DFT results

According to DFT-HSE06, SrSnF6 [P312] has a computed band gap of 8.03 eV.
At the DFT-r2SCAN level, Ga3AlNAs3 [#6] ((001)-plane biaxial strain: +0.5%) shows a lattice constant a of 6.241 Å, a lattice constant b of 3.768 Å, a lattice constant c of 6.573 Å, a density of 5.103 g/cm³, a mean distance to the nearest neighbour of 2.210 Å and a shortest distance from As to its first shell of neighbours of 2.362 Å.
Measurements on Ba2In2O5 (Ima2) find an optical gap of 2.94 eV (at an unstated temperature, by diffuse reflectance spectroscopy, on a polycrystal). According to DFT-HSE06, Ba2In2O5 [#14] has a computed band gap of 3.47 eV.
At the DFT (LDA) level, Heusler Co2MnGa (+4.5% axial strain in the [111] direction) shows a volume of 11.1 Å³/atom.
At the vdW-DF3-opt2 level, Ni2CuPb [I4/mmm] (remark: without LO-TO splitting) shows a highest zone-center phonon frequency of 211 cm-1.
According to MS0, Sc4Co [#87] ((100)-plane biaxial strain: -0.5%) has a computed band gap of 0.00 eV.
At the DFT-r2SCAN level, RhAl3S6 [#148] shows a mean electronic relative permittivity of 9.591 and a long-wavelength refractive index (mean over directions) of 3.097.
As measured, unstrained TaSe2 (P63/mmc) has a band gap of 0 eV (a metal, no gap). According to TM, 2Ha-TaSe2 (-0.8% axial strain in the [1-100] direction) has a computed band gap of 0.00 eV.
According to DFT-HSE06, BaRa3Pd2O6 [#5] has a formation energy of -1.92 eV/atom.
According to DFT-r2SCAN, InGa4P2As3 [#160] ((0001)-plane biaxial strain: -2.4%) (remark: without LO-TO splitting) has a highest zone-center phonon frequency of 384 cm-1.
At the G0W0+BSE level, LiCN [#160] shows a binding energy of the lowest direct exciton of 2.618 eV, an energy of the lowest bright exciton of 6.350 eV and a refractive index at 589 nm with excitons of 1.526.
At the DFT-PBEsol level, RbK2TlBr4 [#10] ((001)-plane biaxial strain: +2.4%) shows an energy relative to the unstrained cell of 2.323 meV/atom and a mean in-plane stress, positive in tension of 0.420 GPa.
At the DFT (LDA) level, Al3P2As [#44] ((001)-plane biaxial strain: -0.8%) shows a volume of 20.7 Å³/atom.
According to N12, HfSi6C2Ge5 [#160] has a volume of 18.2 Å³/atom.
Experimentally, BaN2 (C2/c) has a volume of 18.39 Å³/atom (295 K, diffraction). According to r2SCAN+SOC, BaN2 [#15] has a volume of 18.5 Å³/atom.
According to DFT-r2SCAN, W2AlGaS8 [#8] has a volume of 19.2 Å³/atom.